SiGe (P21/m), +2% biaxial strain in the (001) plane | DFT-HSE06 | computed minimum direct band gap 1.129 eV
Na$_{2}$MgZnAs$_{2}$ (P-4m2), -2% biaxial strain in the (001) plane | HSE06@PBE | computed minimum direct band gap 1.355 eV
InAl$_{3}$N$_{4}$ (P3m1), at 6 GPa | GW (G0W0 from PBE) | computed minimum direct band gap 2.688 eV
AlSb, +3% biaxial strain in the (001) plane, other dimensions held | DFT-r2SCAN | computed minimum direct band gap 1.466 eV; vs experiment: unstrained AlSb (F-43m): smallest direct gap = 2.22 eV